Calculated properties

Crystal & Space group & Case & Theory & Remark & V/N [Å³ per atom] & experiment \\
\hline
TeSe$_{2}$ & C2 & at 2 GPa & r2SCAN+D3(BJ) & - & 26 & - \\
CsSnFBr2 & P21/m & at 1.5 GPa & LDA & - & 27 & - \\
Na$_{2}$YInI$_{6}$ & R3 & - & PBEsol & - & 40 & - \\
Rb2Zn2OS2 & C2/m & - & PBEsol & - & 21 & - \\
CsYCdI$_{6}$ & P312 & - & LDA & - & 46 & - \\
NiAgAl$_{2}$ & Fm$\bar{3}$m & - & PET-OMat-S (machine-learned potential) & - & 14 & - \\
B3 beryllium selenide & - & +1.6% biaxial strain in the (110) plane & GFN1-xTB (tight binding) & - & 17 & - \\
Fr2BaCl4 & I4/mmm & - & r2SCAN & - & 45 & - \\
La3Au3SbP2H3 & R3 & - & LDA & - & 18 & - \\
Cd$_{4}$SSe$_{3}$ & R3m & +1% biaxial strain in the (0001) plane & Stillinger-Weber (force field) & - & 27 & - \\
TiPtSi & F-43m & at 2 GPa & PBEsol & - & 16 & - \\
Mg2GeO4 & Fddd & - & PET-OMat-S (machine-learned potential) & - & 12 & Mg2GeO4 (Fd-3m): volume 10.01 Å³/atom (diffraction) \\
B1 cadmium(II) oxide & - & - & rVV10 & - & 14 & volume 12.95 Å³/atom (diffraction) \\
KZrSbO$_{5}$ & C2/c & - & optPBE-vdW & - & 16 & - \\
KNaCu$_{2}$Br$_{4}$ & I222 & - & PET-OMat-S (machine-learned potential) & - & 31 & - \\
BaAl$_{2}$O$_{4}$ (barium monoaluminate) & C2 & - & LDA & doubtful & 14 & BaAl2O4 (P6322): volume 14.82 Å³/atom (diffraction) \\
Cs2Sr2PBi & P4mm & -1.5% biaxial strain in the (100) plane & PBEsol & - & 42 & - \\
tetragonal germanium arsenide & - & - & LDA & - & 20 & - \\
CaRhN & P4$_{2}$/mmc & - & PBEsol & - & 16 & - \\
GaGeTe (gallium germanium telluride) & C2/m & +2.25% uniaxial strain along [100] & r2SCAN+rVV10 & - & 28 & - \\
Mo$_{5}$Sn & Cmmm & - & PBEsol & - & 16 & - \\
In$_{6}$N$_{3}$S$_{2}$O & C2/m & - & r2SCAN+rVV10 & - & 16 & - \\
BeZn$_{2}$Se$_{3}$ & P3m1 & - & optB86b-vdW & - & 21 & - \\
BiInSb$_{2}$Te$_{6}$ & Imm2 & - & HISS & - & 32 & - \\